Al3GaSb4 [No. 160], (0001)-plane biaxial strain: +1.5%; PET-OMat-S (machine-learned potential); average volume per atom 30.9 Å^3/atom
PdAg [No. 156], (11-20)-plane biaxial strain: +1.2%; PET-OMat-S (machine-learned potential); average volume per atom 16.6 Å^3/atom
VMoO5 (vanadyl molybdate) [No. 107]; DFT-PBEsol; average volume per atom 16.3 Å^3/atom; vs expt.: VMoO5 (P4/n): volume 13.30 Å³/atom (diffraction)
ZnSnSb2 [I-42d], at 1 GPa; DFT-PBEsol; average volume per atom 30.5 Å^3/atom